Benchmark for MnCoGa2 (Fm-3m)

Lattice constant a. In the lab it is 5.809 Å (6 K, neutron powder diffraction). Calculations give 5.684 Å with LDA.

Net moment. Measurements give 0.335 μB (saturation moment per atom, 5 K, magnetometry). Calculations give 0.924 μB/atom with PBE, 0.372 μB/atom with PBEsol, 1.039 μB/atom with rSCAN and 0.328 μB/atom with LDA.

Volume. Experiment gives 12.47 Å³/atom (diffraction). Calculations give 11.48 Å³/atom with LDA and 12.88 Å³/atom with MACE-MPA-0 (machine-learned potential).